Compound  Symmetry  Case  Method  Remark  Result  experiment
Rb2TeCl2Br4  I4/m  -  rev-vdW-DF2  -  mean electron mass 0.44 m_e  -
CrFeSi  F-43m  -  PBEsol  without LO-TO splitting  top optical phonon 395 cm-1  -
RhPt3  Pm-3m  -  LDA  -  density of states within about 0.2 eV of the Fermi level 1.814 states/eV per atom; mean Fermi velocity 3.476 10⁵ m/s  -
HfTaAl4  F-43m  -  PBEsol  -  density of states within about 0.4 eV of the Fermi level 0.461 states/eV per atom  -
ScBiO4  P2/c  -  MACE-MPA-0+D3(BJ) (machine-learned potential)  -  volume 13.0 Å³/atom  -
Au2In3  -  (0001) slab, ~13 Å thick  GAM  -  density of states within about 0.2 eV of the Fermi level 0.407 states/eV per atom  -
Sn4Hg2SeS2Te3  Pm  -  PBEsol  -  energy of formation -0.27 eV/atom  -
Cu3Sn  P63/mmc  -  HSE06  -  calculated band gap 0.00 eV  Cu3Sn (Cmcm): band gap = 0 eV (metallic, no gap)
Sr2PtH4  I4/mmm  neutral Pt interstitial, 35-atom cell  MS0  -  calculated widest gap near the Fermi level 1.143 eV; calculated gap between filled and empty levels 0.000 eV  -
ScMnSi  P4/nmm  -  HISS  -  density of states within about 0.4 eV of the Fermi level 0.271 states/eV per atom; spin polarisation near the Fermi level -47.65 %; largest spin moment on one atom 4.209 μB  -
TiNb2Ge  Cmcm  -  BEEF-vdW  doubtful: it includes the strain energy of another functional's geometry  energy of formation -0.25 eV/atom  -
Ga5AlN5As  P3  neutral vacant gallium site (site 3 of 3), pure-element reservoirs, 36-atom supercell  r2SCAN  -  defect formation energy 6.87 eV  -
La4As3N  Pm-3m  -  MACE-MPA-0 (machine-learned potential)  -  shear modulus (Hill average) 45.34 GPa; Young's modulus (Hill average) 111.4 GPa; highest zone-centre vibration of the computed cell 169.6 cm⁻¹; Poisson's ratio (Hill average) 0.229; longitudinal speed of sound in a polycrystal 4.617 km/s; transverse speed of sound in a polycrystal 2.739 km/s  -
HfPdCu  I4mm  (1 1 0) facet, film 9.5 angstroms in thickness  r2SCAN  -  surface energy 1.71 J/m2  -
L10 FeNi  P4/mmm  (110) surface, 5.2 Å film  mBEEF  -  work function 4.68 eV  -
Au4CuGa  Cmmm  (010) surface, 21.7 Å film  vdW-DF3-opt2  doubtful  density of states within about 0.2 eV of the Fermi level 0.270 states/eV per atom  -
AlB2-type ZrB2  -  -  PBEsol+U  -  density of states within about 0.4 eV of the Fermi level 0.102 states/eV per atom  -
TiMoAlN  P-3m1  neutral vacant molybdenum site, supercell size: 32 atoms  PBEsol  -  density of states within about 0.4 eV of the Fermi level 0.453 states/eV per atom  -
CsInBr3  R-3  (10-10) facet, film 4.7 angstroms in thickness  PBEsol  -  mean distance to the nearest neighbour 2.792 Å; distance between the film's outermost nuclei 4.290 Å; shortest distance between two atoms 2.507 Å  -
Ba2Ir2SnSi  P4mm  substitutional bismuth impurity at the tin site, 1 in every 4 substituted  PBEsol  -  density of states within about 0.4 eV of the Fermi level 0.612 states/eV per atom  -
CsCl-type LiPb  -  substitutional indium impurity at the lead site, 1 in every 16 substituted  HSE06  -  density of states within about 0.4 eV of the Fermi level 0.313 states/eV per atom  -
Sr2Zn2Sb2O  P6_3/mmc  neutral vacant strontium site (3-fold site), supercell size: 42 atoms  PBEsol+D3  doubtful  net spin moment of the cell 0.415 μB; largest spin moment on one atom 0.039 μB  -
Ba9Ga4  I4/m  (1 0 1) facet, film 10.4 angstroms in thickness  r2SCAN+SOC  -  work function 2.26 eV  -
Fr3Bi  Fm-3m  (1 1 0) facet, film 6.6 angstroms in thickness  HSE06  doubtful: this k-mesh is coarse for a metal  ionization energy 2.05 eV  -
Ta2Mo2SSe6I  Cm  pair arrangement: intermediate  HSE03  doubtful: the average over energy may be far from the value at the Fermi level itself, and can even change the other way  density of states within about 0.4 eV of the Fermi level 0.302 states/eV per atom  -
Ca2Mg3Ag  P6_3/mmc  (10-10) facet, film 15.8 angstroms in thickness  HSE06  -  work function 3.15 eV  -
CaMg2S3  P-3m1  neutral copper in an interstitial position, supercell size: 24 atoms  DD-r2SCANH  doubtful  calculated widest gap near the Fermi level 3.692 eV; net spin moment of the cell 0.500 μB; largest spin moment on one atom 0.042 μB  -
Hf6C3N2O  C2/m  (1 0 0) facet, film 13.7 angstroms in thickness  HSE06  -  work function 2.30 eV  -
Sr3AuSn3  P-1  neutral vacant strontium site (7-fold site), supercell size: 28 atoms  r2SCAN  -  density of states within about 0.4 eV of the Fermi level 0.375 states/eV per atom  -
Sc3HfSn2C2  P3m1  neutral C vacancy (next to 3 Hf and 3 Sc), 32-atom cell, from the pure elements  optB88-vdW  doubtful: it includes the strain energy of another functional's geometry  defect formation energy 3.20 eV  -
Mn4Fe2Pd2CoNi3  I4mm  -  SevenNet-l3i5 (machine-learned potential)  -  energy of formation -0.06 eV/atom  -
TiAu4  C2/m  Ni substituting for Au, 1 in 24  r2SCAN  -  lattice constant a 9.222 Å; lattice constant b 3.951 Å; lattice constant c 6.496 Å; mean distance from the doped site to its 12 nearest neighbours 2.816 Å; change in volume per atom -1.349 %  -